Simulation summary

| Formula | Symmetry | Case | Theory | Calculated band gap [eV] | experimental value |
|---|---|---|---|---|---|
| CuInSb | I4mm, no. 107 | - | r2SCAN+SOC | 0.0 | - |
| BaAuSn$_3$ | I4mm, no. 107 | -3% biaxial strain in the (001) plane | r²SCAN | 0.0 | - |
| HfTiGe2O8 | C2/m | on the lattice of HfSnGe2O8 | HSEsol | 2.8 | - |
| InAl11O17 | P63/mmc | -1% biaxial strain in the (10-10) plane | DD-PBE0 | 6.0 | - |
| K2NiF4-type Ca$_2$GeO$_4$ | - | - | LC-ωPBE | 10.7 | - |
| Li$_2$MnSiSe$_4$ | I-42m, no. 121 | - | HSE06 | 2.7 | - |
| ScAl$_2$BN$_4$ | P2/m, no. 10 | - | SCAN | 1.9 | - |
| Cd$_4$MgHgSe$_4$Te$_2$ | Pmm2, no. 25 | at 3 GPa | DD-r2SCANH | 1.6 | - |
| SrRh2SiGe | Fmm2 | I4mm order | PBEsol+DMFT | 0.0 | - |
| CoNi$_5$ | Amm2, no. 38 | - | HSE03 | 0.0 | - |
| K$_2$TiN$_2$ | P-3m1, no. 164 | +2.4% biaxial strain in the (0001) plane, other dimensions held | optB86b-vdW | 0.0 | - |
| Rb$_3$CoH$_6$ | Fm-3m, no. 225 | +2.4% biaxial strain in the (111) plane, other dimensions held | B1WC | 3.8 | - |
| r-BN | R3m | - | AK13 | 5.3 | optical gap 5.95 eV (3-layer polytype, 8 K, micro-photoluminescence) |
| Sc$_2$In$_3$YN$_6$ | P3m1, no. 156 | - | MGGAC | 2.0 | - |
| Ni$_5$S | P-1, no. 2 | on the lattice of Pd5S | HSE06 | 0.0 | - |
| Au6In5 | C2/m | -1.5% uniaxial strain along [100] | HSE06 | 0.0 | - |